First-principles data

Compound & Symmetry & Case & Theory & Remark & Total magnetic moment per atom [μB per atom] & experimental value \\
\hline
LiFeWO4 & P4322 & - & r²SCAN & - & 0.43 & - \\
Ca$_{3}$InMnO$_{6}$ & C2/c & - & PBE+U & - & 0.36 & - \\
marcasite-type chromium diantimonide & - & - & revPBE & - & 0.67 & CrSb2 (I4/mcm): saturation moment per atom = 0.4 μB (saturation moment) \\
NaCl-type neodymium monosulfide & - & - & HSE06 & - & 1.55 & - \\
copper dichloride (CuCl$_{2}$) & Pnnm & -3% biaxial strain parallel to (010), zero out-of-plane strain & rev-vdW-DF2 & - & 0.29 & - \\
trinickel tellurate (Ni$_{3}$TeO$_{6}$) & R3 & -1% (0001) biaxial strain & PBEsol & - & 0.20 & - \\
CuAu-I-type PtMn & - & - & optB86b-vdW & - & 0.00 & - \\
FeNi & Pm$\bar{3}$m & - & PW91 & - & 1.78 & Fe0.5Ni0.5 (alloy, Fm-3m): saturation moment per atom = 1.65 μB (magnetisation) \\
Fe$_{2}$CoNi & Cm & at a pressure of 10 GPa & WC & - & 1.78 & - \\
La2BiFeO6 & R-3 & - & PBEsol & doubtful & 0.49 & - \\
MoZrTaS6 & - & sheet & PBEsol & - & 0.00 & - \\
Ca$_{2}$Ti$_{2}$MnO$_{8}$ & C2/m & +2% (001) biaxial strain & PBEsol & - & 0.23 & - \\